Simulation summary

1. ZrV2O7 (space group R-3m): r²SCAN (remark: without LO-TO splitting) highest zone-center phonon frequency 1025 cm-1; vs lab value: ZrV2O7 (Pa-3): highest zone-centre phonon = 1023 cm⁻¹ (powder, 295 K, Raman)
2. Nb2B (space group Cmcm): PBEsol with the coupling to phonons Sommerfeld coefficient γ 6.48 mJ/(mol K²)